Computed values

* Li2Mg(CO3)2 [C2/m]: r2SCAN magnetic moment 0.00 μB/atom
* pre-perovskite PbTiO3 [I4/m]: an optimally tuned hybrid (PBE-based, with a spin-orbit correction) calculated excess of the least direct gap over the band gap, by the optimally tuned hybrid 0.00 eV
* K3GaAs2 [Ibam]: HSEsol calculated band gap 1.20 eV
* Cd(NH3)I2 [Cm]: optB86b-vdW magnetic moment 0.00 μB/atom
* SrCuO2 [P42/mmc]: r2SCAN+rVV10 formation energy -1.96 eV/atom
* Au4I3Cl [Pmm2]: HSE06 calculated band gap 1.98 eV
* Cr2SI2 [Fddd]: r2SCAN+rVV10 volume 29.5 Å³/atom
* ZrNiAs [Pnma]: r2SCAN mismatch between the filled Ni d states and copper's 0.71 eV
* PdSeIBr [P-1]: r2SCAN+rVV10 volume 27.6 Å³/atom
* RbTlBr3 [C2/m]: HSE06 calculated least direct gap 2.65 eV
* Mo3PoTe5 [P3], spin polarization neglected: r2SCAN+D4 density 7.82 g/cm³
* Co2O3 [C2/m]: r2SCAN+U calculated least direct gap 1.39 eV
* LuO(OH) [Pnma]: r2SCAN+D4 density 8.42 g/cm³, energy above competing phases -23 meV/atom
* K4Cu4AlF15 [P4/m]: r2SCAN volume 13.3 Å³/atom
* RbMoI6 [P21/m]: r2SCAN+rVV10 largest atomic moment 2.10 μB, magnetisation 0.00 T, lead of parallel spins over the best other order -183 meV per magnetic atom
* WReIrB6 [Cm]: r2SCAN volume 9.3 Å³/atom
* Ba3Ge15Si8 [P42/mmc]: r2SCAN density 4.69 g/cm³, energy above competing phases 137 meV/atom, cohesive energy 3.99 eV/atom, states at Fermi level 0.68 per eV per atom
* Ti5Hg2C3 [R-3m]: r2SCAN magnetic moment 0.00 μB/atom
* melanothallite (Cu2OCl2): r2SCAN volume 17.6 Å³/atom [expt.: volume = 17.32 Å³/atom (293 K, diffraction)]
* BaMg4GeAs2 [P63/mmc]: r2SCAN+rVV10 magnetic moment 0.00 μB/atom
* Li3LuO3 [Pm-3m]: r2SCAN magnetic moment 0.00 μB/atom
* trirutile-type NiTa2O6: PBE shear modulus 85 GPa, Young's modulus 221 GPa
* trigonal FePO4: r2SCANh band gap by r2SCANh 3.68 eV, excess of the least direct gap over the band gap by r2SCANh 0.00 eV
* CsBaAcCl6 [P-6]: PBE density 4.19 g/cm³, energy above competing phases 15 meV/atom, cohesive energy 4.11 eV/atom